r²SCAN gives K3AgCl4 (Cmmm) a conduction-band effective mass of 0.46 m₀.
HSE06 gives TeTi5 (Cmmm) (at a pressure of 4 GPa) a calculated energy band gap of 0.00 eV.
r2SCAN+rVV10 predicts that wurtzite BeS (P63mc) has a formation energy of -1.27 eV/atom. In the lab, BeS (F-43m) shows a formation enthalpy of -56.1 kcal/mol, or -1.22 eV/atom (298 K).
GAM predicts that C2HfLu2 (Immm) has an electronic DOS in a window of about ±0.4 eV centered on the Fermi energy of 0.420 states/eV per atom.
r²SCAN gives InO4P (I-4) a stiffness matrix element C33 of 24.03 GPa, a stiffness matrix element C44 of 6.32 GPa, a VRH Poisson's ratio of 0.310, an aggregate compressional wave velocity VP of 2.855 km s⁻¹, a transverse acoustic velocity vT in polycrystalline form of 1.499 km s⁻¹ and a Debye temperature derived from elastic moduli of 192.9 K.
HSE06 gives CGe3 (P3m1) (-0.8% biaxial strain parallel to (10-10)) an electronic DOS in a window of about ±0.2 eV centered on the Fermi energy of 0.104 states/eV per atom.
r2SCAN-L predicts that IrRuPt2O8 (Immm) has a degree of spin polarisation around EF of 8.52 % and a maximum atom-resolved spin moment of 0.862 μB.
AM05 gives half-Heusler CoSbTi (-0.75% biaxial strain parallel to (001)) (remark: doubtful) a conduction-band effective mass of 2.11 m₀.
MEAM (force field) predicts that FeMn2Ni (Pmm2) (at a pressure of 2 GPa) has a lowest optical phonon frequency at Γ (imaginary shown as negative) of 119.0 1/cm.
r²SCAN predicts that F2K (I4/mmm) has an average volume per atom of 16.3 A^3/atom.
DD-r2SCANH predicts that wurtzite GaN (P63mc) (+2% biaxial strain in the (10-10) plane) has a calculated Eg (direct) of 3.134 eV. Measurements on unstrained GaN (P63mc) find a band gap of 3.39 eV (bulk).
r2SCANh+SOC gives Pb2SSe (C2/m) an average volume per atom of 27.8 A^3/atom.
r2SCAN+SOC gives BiS2Ti (P-6m2) a magnetization M of 0.21 μB/atom.
r²SCAN predicts that As2Ga3In2P3 (R3m) (+0.5% biaxial strain parallel to (11-20)) has a strain energy Es of 0.564 meV/atom and a ⟨σ∥⟩ (tension positive) of 0.766 GPa.
HSE06 gives post-perovskite CaO3Sn a calculated Eg (direct) of 4.270 eV.
vdW-DF-cx predicts that Ba2O6ScTa (C2/m) has a calculated Eg (direct) of 3.046 eV. As measured, Ba2O6ScTa (Fm-3m) has a band gap of 4.66 eV (powder, diffuse reflectance).
HSE06 gives AgSSeY (R-3m) an average volume per atom of 23.3 A^3/atom.
PBEsol predicts that MgPb3SnS5 (R3m) (-1.2% uniaxial strain along [0001]) has a lowest optical phonon frequency at Γ (imaginary shown as negative) of 36.26 1/cm.
HSE06 gives fluorite TiO2 (Fm-3m) a calculated energy band gap of 2.65 eV. Measurements on TiO2 (phase not stated) find a band gap of 3.0 eV (298 K).
rVV10 gives Cu2PdSn2 (P-6m2) a formation energy of -0.08 eV/atom.
PET-OMAD-S (machine-learned potential) predicts that CsI3Tl2 (P-3m1) has an average volume per atom of 44.9 A^3/atom.
PBEsol predicts that In4N2AsSb (Pmm2) (remark: without LO-TO splitting) has a highest-frequency Γ mode without LO–TO splitting of 415 1/cm.
PBEsol+DMFT predicts that Br2Cl4K2Mn (I4/mmm) (+1.2% biaxial strain parallel to (001)) has a largest long-lived d-shell local moment in the paramagnetic state of 3.301 μB and a largest instantaneous d-shell magnetic moment of 3.508 μB.
BEEF-vdW predicts that Cu2MnZrS4 (Fmm2) has a formation energy of -0.84 eV/atom.
r²SCAN gives Ti3W4 (R3m) an electronic DOS in a window of about ±0.2 eV centered on the Fermi energy of 0.931 states/eV per atom.
PET-MAD-S 1.6 (machine-learned potential) gives Ta2Ti3W (Amm2) a Hill shear modulus of 40.17 GPa, a VRH Young's modulus of 109.7 GPa, a VRH Poisson's ratio of 0.365, an aggregate compressional wave velocity VP of 4.140 km s⁻¹, a transverse acoustic velocity vT in polycrystalline form of 1.907 km s⁻¹ and a Debye temperature derived from elastic moduli of 247.5 K.
PET-OMAD-S (machine-learned potential) gives Mg4O3Se (Pm-3m) a Debye temperature derived from elastic moduli of 639.8 K.
r²SCAN predicts that HfLi2Na2O4 (C2/m) has an average volume per atom of 11.8 A^3/atom.
PBEsol predicts that Al2Cu2S3Te (C2) has a directionally averaged hole effective mass (harmonic mean) of 0.418 m₀, a Hill shear modulus of 32.48 GPa, a VRH Young's modulus of 85.79 GPa, a VRH Poisson's ratio of 0.321 and an aggregate compressional wave velocity VP of 5.407 km s⁻¹.
PBEsol gives BiErPt (F-43m) (-1% biaxial strain parallel to (001)) a density of 13.02 g/cm³, an average nearest-neighbour interatomic distance of 2.871 Å, a shortest Er–X distance (X in the first shell) of 2.871 Å, a longest Er bond length in the first coordination shell of 2.871 Å and a lattice strain perpendicular to the (001) planes of 0.908 %.
PBEsol predicts that CdSeSnTe (P63mc) (remark: doubtful: it includes the strain energy of another functional's geometry) has a formation energy of -0.25 eV/atom.
PET-OMAD-S (machine-learned potential) predicts that CoZr3 (Cmcm) has an average volume per atom of 19.0 A^3/atom. Experiment gives CoZr3 (Cmcm) a volume of 19.83 Å³/atom (diffraction).